Task: estimate the N12 result for orthorhombic Cl2 F1 H1 K1 V1 (Pmmm, no. 47).
Answer: DOS near EF (about ±0.4 eV) 0.446 states/eV per atom, spin polarization around the Fermi energy 99.97 % and largest atomic spin magnetic moment 1.827 Bohr magnetons

Task: estimate the PBEsol result for orthorhombic Al3 Pd5 (Pbam, no. 55).
Answer: DOS near EF (about ±0.4 eV) 0.322 states/eV per atom

Q: What does PBEsol give for a neutral P antisite on the Mg site in orthorhombic Ir1 Mg1 P1 (Pnma, no. 62) (24-atom cell)?
A: The DOS near EF (about ±0.4 eV) is 0.362 states/eV per atom.

Task: estimate the PBEsol result for monoclinic Bi2 Sc3 Se1 (C2/m, no. 12).
Answer: DOS near EF (about ±0.4 eV) 0.459 states/eV per atom

Task: estimate the r²SCAN result for Heusler TiCo2Al (Fm-3m).
Answer: DOS near EF (about ±0.4 eV) 0.351 states/eV per atom, spin polarization around the Fermi energy 83.89 % and largest atomic spin magnetic moment 0.817 Bohr magnetons
In experiments on TiCo2Al (Fm-3m), the ordered moment is 0.35 μB (for Co).

Q: What does r2SCAN-L give for tetragonal Sb4 Ta5 (I4/m, no. 87)?
A: The DOS near EF (about ±0.4 eV) is 0.403 states/eV per atom.

Task: estimate the MS-PBEl result for orthorhombic Ir1 Ni1 Pd4 (Amm2, no. 38).
Answer: DOS near EF (about ±0.4 eV) 1.163 states/eV per atom, spin polarization around the Fermi energy -12.27 % and largest atomic spin magnetic moment 1.268 Bohr magnetons

Q: What does PBEsol give for Au replacing Ag in orthorhombic Ag1 Cu7 (Cmmm, no. 65) (1 in 4)?
A: The DOS near EF (about ±0.4 eV) is 0.294 states/eV per atom.

Q: What does PBEsol give for orthorhombic Co1 Fe4 Mn2 Ni2 Pd3 (Pmm2, no. 25)?
A: The DOS near EF (about ±0.4 eV) is 0.957 states/eV per atom, the spin polarization around the Fermi energy is -37.88 %, the largest atomic spin magnetic moment is 3.482 Bohr magnetons and the formation energy referenced to the Pmm2 phases of Mn₂Fe₄CoNi₅ and Mn₂Fe₄CoPd₅ is 27.31 meV atom⁻¹.

Q: What does HSE06 give for Sr4As3PF4 (Cm)?
A: The DOS near EF (about ±0.4 eV) is 0.140 states/eV per atom and the formation energy referenced to the Cmcm phases of SrAsF and SrPF is 3.912 meV atom⁻¹.

Q: What does r²SCAN give for a neutral Pd antisite on the Au site (7-fold site) in rhombohedral Ag1 Au2 Ba6 Pd1 (R3, no. 146) (30-atom cell)?
A: The DOS near EF (about ±0.4 eV) is 0.660 states/eV per atom.

Task: estimate the HSE06 result for the neutral La vacancy (14-fold site) in triclinic In3 La3 Rh2 (P1̄, no. 2) (32-atom cell).
Answer: DOS near EF (about ±0.4 eV) 0.453 states/eV per atom

Q: What does r2SCAN+SOC give for a neutral Sb-on-Ir antisite (4-fold site) in Sr2MgIr3Sb4 (P-4m2) (30-atom cell)?
A: The DOS near EF (about ±0.4 eV) is 0.375 states/eV per atom.

Q: What does r²SCAN give for MgTiZn6 (P4/mmm)?
A: The DOS near EF (about ±0.4 eV) is 0.517 states/eV per atom.

Task: estimate the HISS result for triclinic Au1 Cu1 Sn2 (P1, no. 1).
Answer: DOS near EF (about ±0.4 eV) 0.312 states/eV per atom

Task: estimate the r2SCAN+SOC result for a neutral Ir antisite on the Pt site in rhombohedral Al3 Ir1 Mo3 Pt1 (R3, no. 146) (32-atom cell).
Answer: DOS near EF (about ±0.4 eV) 0.751 states/eV per atom

Q: What does r²SCAN give for a neutral native Ta interstitial in trigonal Ba3 O9 Sc2 Ta1 (P3̄m1, no. 164) (30-atom cell)?
A: The DOS near EF (about ±0.4 eV) is 0.097 states/eV per atom.

Task: estimate the PBEsol result for Mo replacing Ti (site 2 of 2) in triclinic N7 Ti3 Zr4 (P1̄, no. 2) (1 in 6).
Answer: DOS near EF (about ±0.4 eV) 0.368 states/eV per atom

Q: What does HSE06 give for orthorhombic Ge1 Ni3 Pd2 Si3 (Amm2, no. 38)?
A: The DOS near EF (about ±0.4 eV) is 0.258 states/eV per atom.

Q: What does HSE12s give for Lu replacing Ti (11-fold site) in hexagonal Sn1 Ti2 (P6₃/mmc, no. 194) (8.33% Lu) (remark: doubtful: the average over energy may be far from the value at the Fermi level itself, and can even change the other way)?
A: The DOS near EF (about ±0.4 eV) is 0.520 states/eV per atom.

Task: estimate the PBEsol result for Pb replacing Sb in hexagonal C2 P1 Sb1 Ti4 (P6̄m2, no. 187) (1 in 4).
Answer: DOS near EF (about ±0.4 eV) 0.457 states/eV per atom

Q: What does WC give for Ta replacing In in L12 Pt₃In (1 in 8)?
A: The DOS near EF (about ±0.4 eV) is 0.621 states/eV per atom.

Q: What does WC give for a neutral As vacancy in Ba2Au2SnAs (P-6m2) (24-atom cell) (remark: doubtful)?
A: The DOS near EF (about ±0.4 eV) is 0.410 states/eV per atom.

Task: estimate the PBEsol result for a neutral Cu interstitial in trigonal Ba1 O6 Ru1 Sb1 (P312, no. 149) (27-atom cell).
Answer: DOS near EF (about ±0.4 eV) 0.286 states/eV per atom, spin polarization around the Fermi energy -11.71 %, cell spin magnetic moment 8.001 Bohr magnetons and largest atomic spin magnetic moment 1.595 Bohr magnetons